## Al3AsSe3 in Cm
an independent-particle absorption spectrum (r2SCAN+rVV10, shifted to HSE06's gap) results
birefringence Δn at 589 nm: 0.033
refractive index at 589 nm: 2.62
calculated blueshift of the optical absorption onset from the electronic band gap: 1.10 eV

## TiNb2O7 in No. 8
an independent-particle absorption spectrum (r2SCAN, shifted to HSE06's gap) results
birefringence Δn at 589 nm: 0.025
refractive index at 589 nm: 2.28
calculated blueshift of the optical absorption onset from the electronic band gap: 0.20 eV
experimental value: TiNb2O7 (alloy, C2/m): refractive index 2.37 (at 589 nm, spectroscopic ellipsometry)

## cubic ZrOS
an independent-particle absorption spectrum (r2SCAN, shifted to HSE06's gap) results
birefringence Δn at 589 nm: 0.000
refractive index at 589 nm: 2.68
calculated blueshift of the optical absorption onset from the electronic band gap: 0.70 eV

## MgZn2BN3 in No. 186
an independent-particle absorption spectrum (r2SCAN+rVV10, shifted to HSE06's gap) results
birefringence Δn at 589 nm: 0.020
refractive index at 589 nm: 2.23
calculated blueshift of the optical absorption onset from the electronic band gap: 0.05 eV

## Sr2Sb2O2Se3 in C2/c
an independent-particle absorption spectrum (r2SCAN+rVV10, shifted to HSE06's gap) results
birefringence Δn at 589 nm: 2.227
refractive index at 589 nm: 3.88
calculated blueshift of the optical absorption onset from the electronic band gap: 0.09 eV

## AgI3 in C2
an independent-particle absorption spectrum (r2SCAN+rVV10, shifted to HSE06's gap) results
birefringence Δn at 589 nm: 4.665
calculated blueshift of the optical absorption onset from the electronic band gap: 0.06 eV

## foordite SnNb2O6
an independent-particle absorption spectrum (r2SCAN, shifted to HSE06's gap) results
birefringence Δn at 589 nm: 0.331
refractive index at 589 nm: 2.62
calculated blueshift of the optical absorption onset from the electronic band gap: 0.13 eV

## LaSbN2 in No. 15
an independent-particle absorption spectrum (r2SCAN+rVV10, shifted to HSE06's gap) results
birefringence Δn at 589 nm: 1.323
refractive index at 589 nm: 3.70
calculated blueshift of the optical absorption onset from the electronic band gap: 0.84 eV

## Zn4Al4Mo3O16 in No. 186
an independent-particle absorption spectrum (r2SCAN, shifted to HSE06's gap) results
birefringence Δn at 589 nm: 0.332
refractive index at 589 nm: 2.33
calculated blueshift of the optical absorption onset from the electronic band gap: 0.06 eV

## LiBaBS3 in P21/c
an independent-particle absorption spectrum (r2SCAN+rVV10, shifted to HSE06's gap) results
birefringence Δn at 589 nm: 0.251
refractive index at 589 nm: 2.23
calculated blueshift of the optical absorption onset from the electronic band gap: 0.78 eV

## K2CuGaP2 in No. 62
an independent-particle absorption spectrum (r2SCAN+rVV10, shifted to HSE06's gap) results
birefringence Δn at 589 nm: 1.767
refractive index at 589 nm: 3.54
calculated blueshift of the optical absorption onset from the electronic band gap: 0.61 eV

## Rb2TaNbN4 in I-4
an independent-particle absorption spectrum (r2SCAN+rVV10, shifted to HSE06's gap) results
birefringence Δn at 589 nm: 0.002
refractive index at 589 nm: 2.48
calculated blueshift of the optical absorption onset from the electronic band gap: 0.11 eV

## Mg2P2Se6 in No. 148
an independent-particle absorption spectrum (r2SCAN+rVV10, shifted to HSE06's gap) results
birefringence Δn at 589 nm: 0.414
refractive index at 589 nm: 2.68
calculated blueshift of the optical absorption onset from the electronic band gap: 0.42 eV

## CsZnAs in No. 64
an independent-particle absorption spectrum (r2SCAN+rVV10, shifted to HSE06's gap) results
birefringence Δn at 589 nm: 1.534
refractive index at 589 nm: 3.42
calculated blueshift of the optical absorption onset from the electronic band gap: 0.10 eV

## CaCN2 in R-3m
an independent-particle absorption spectrum (r2SCAN+rVV10, shifted to HSE06's gap) results
birefringence Δn at 589 nm: 0.603
refractive index at 589 nm: 1.87
calculated blueshift of the optical absorption onset from the electronic band gap: 0.84 eV

## LuWSe2Br3 in P-3
an independent-particle absorption spectrum (r2SCAN+rVV10, shifted to HSE06's gap) results
birefringence Δn at 589 nm: 0.547
refractive index at 589 nm: 2.79
calculated blueshift of the optical absorption onset from the electronic band gap: 0.20 eV

## TiSnO3 in P-31m
an independent-particle absorption spectrum (r2SCAN, shifted to HSE06's gap) results
birefringence Δn at 589 nm: 0.126
refractive index at 589 nm: 2.00
calculated blueshift of the optical absorption onset from the electronic band gap: 0.39 eV

## Rb6Zn2O5 in No. 12
an independent-particle absorption spectrum (r2SCAN+rVV10, shifted to HSE06's gap) results
birefringence Δn at 589 nm: 0.106
refractive index at 589 nm: 1.80
calculated blueshift of the optical absorption onset from the electronic band gap: 0.14 eV

## fluorite CdF2 in No. 225
an independent-particle absorption spectrum (r2SCAN+rVV10, shifted to HSE06's gap) results
birefringence Δn at 589 nm: 0.000
refractive index at 589 nm: 1.60
calculated blueshift of the optical absorption onset from the electronic band gap: 0.78 eV
experimental value: refractive index 1.56 (at 589 nm, 298 K)

## MgTi5As2O16 in No. 65
an independent-particle absorption spectrum (r2SCAN, shifted to HSE06's gap) results
birefringence Δn at 589 nm: 0.220
refractive index at 589 nm: 2.35
calculated blueshift of the optical absorption onset from the electronic band gap: 0.57 eV

## K3Sb4O10(BO3) in No. 2
an independent-particle absorption spectrum (r2SCAN, shifted to HSE06's gap) results
birefringence Δn at 589 nm: 0.020
refractive index at 589 nm: 1.76
calculated blueshift of the optical absorption onset from the electronic band gap: 0.73 eV

## InGa3SeS3 in P3m1, gap: own, wavelength: 589, thickness: 500
DFT (r2SCAN) results
birefringence Δn at 589 nm: 0.069

## Ba2MgMoO6 in Fm-3m
an independent-particle absorption spectrum (r2SCAN, shifted to HSE06's gap) results
birefringence Δn at 589 nm: 0.000
refractive index at 589 nm: 2.29
calculated blueshift of the optical absorption onset from the electronic band gap: 0.32 eV

## ordered GaSe0.25S0.75 in No. 156
an independent-particle absorption spectrum (r2SCAN+rVV10, shifted to HSE06's gap) results
birefringence Δn at 589 nm: 0.011
refractive index at 589 nm: 2.69
calculated blueshift of the optical absorption onset from the electronic band gap: 0.44 eV

## CaCd(SeCN)4 in P-1, gap: own, wavelength: 589, thickness: 500
DFT (r2SCAN) results
birefringence Δn at 589 nm: 0.684
ν_d: 13.4

## cubic perovskite CsCdF3, gap: own, wavelength: 589, thickness: 500
DFT (r2SCAN) results
birefringence Δn at 589 nm: 0.000
ν_d: 52.2

## 1T-SnS2
an independent-particle absorption spectrum (r2SCAN+rVV10, shifted to HSE06's gap) results
birefringence Δn at 589 nm: 0.105
refractive index at 589 nm: 2.84
calculated blueshift of the optical absorption onset from the electronic band gap: 0.45 eV
experimental value: size of the birefringence 0.69 (CdI2 type, single crystal, at 690 nm), refractive index 2.72 (CdI2 type, single crystal, at 2100 nm, in the basal plane, 300 K, reflectivity)

## SiP2OF2 in No. 2
an independent-particle absorption spectrum (r2SCAN+rVV10, shifted to HSE06's gap) results
birefringence Δn at 589 nm: 0.527
refractive index at 589 nm: 2.46
calculated blueshift of the optical absorption onset from the electronic band gap: 0.10 eV

## CsSn2Cl5 in I4/mcm
an independent-particle absorption spectrum (r2SCAN+rVV10, shifted to HSE06's gap) results
birefringence Δn at 589 nm: 0.091
refractive index at 589 nm: 2.09
calculated blueshift of the optical absorption onset from the electronic band gap: 0.10 eV

## Cs2SnCl4 in No. 139
an independent-particle absorption spectrum (r2SCAN+rVV10, shifted to HSE06's gap) results
birefringence Δn at 589 nm: 0.652
refractive index at 589 nm: 2.32
calculated blueshift of the optical absorption onset from the electronic band gap: 0.00 eV

## CaAsS3 in No. 14
an independent-particle absorption spectrum (r2SCAN, shifted to HSE06's gap) results
birefringence Δn at 589 nm: 0.069
refractive index at 589 nm: 2.53
calculated blueshift of the optical absorption onset from the electronic band gap: 0.13 eV

## Cs2InBiH2 in No. 44, gap: own, wavelength: 589, thickness: 500
DFT (r2SCAN) results
birefringence Δn at 589 nm: 1.342